How well do first-principles methods describe MgDy (Pm-3m)?

Lattice constant a: calculated: PBEsol 3.771 Å | lab: 3.776 Å (CsCl type, 298 K); 3.759 Å (powder, diffraction); 3.784 Å (CsCl type); 3.767 Å (cubic)
Volume: calculated: r²SCAN 27.2 Å³/atom; PBE 27.14 Å³/atom; PET-OMat-S (machine-learned potential) 27.01 Å³/atom; PBEsol 26.81 Å³/atom; MACE-MPA-0 (machine-learned potential) 27.34 Å³/atom | lab: 27.13 Å³/atom (diffraction)